AlAs by revPBE => elastic constant C33 101 GPa, elastic constant C44 50.6 GPa, elastic constant C66 50.6 GPa; vs expt.: C44 = 59 GPa
rock-salt YbSe by r2SCAN meta-GGA => elastic constant C33 147 GPa, elastic constant C44 32.4 GPa, elastic constant C66 32.4 GPa
CaF2 (Fm-3m) by vdW-DF2 => elastic constant C33 156 GPa, elastic constant C44 30.2 GPa, elastic constant C66 30.2 GPa; vs expt.: C44 = 33.8 GPa (fluorite, single crystal, 295.5 K, adiabatic), C66 = 33.8 GPa (fluorite, single crystal)
NdB6 (Pm-3m) by PBE+D3 => elastic constant C33 482 GPa, elastic constant C44 70.3 GPa, elastic constant C66 70.3 GPa; vs expt.: C44 = 59 GPa (single crystal, 200 K, ultrasonic)
alpha-Cr$_{2}$O$_{3}$ by BEEF-vdW => elastic constant C33 305 GPa, elastic constant C44 136 GPa, elastic constant C66 93.3 GPa; vs expt.: C33 = 362 GPa (single crystal), C44 = 159 GPa (single crystal)
FeSiO$_{3}$ orthopyroxene by r2SCAN0 => elastic constant C33 147 GPa, elastic constant C44 55.4 GPa, elastic constant C66 66.5 GPa
half-Heusler TiNiSn by r2SCAN meta-GGA => elastic constant C33 247 GPa, elastic constant C44 73.0 GPa, elastic constant C66 73.0 GPa
BaMn$_{2}$P$_{2}$ (I4/mmm) by HSE06+D3 => elastic constant C33 93.4 GPa, elastic constant C44 32.8 GPa, elastic constant C66 47.1 GPa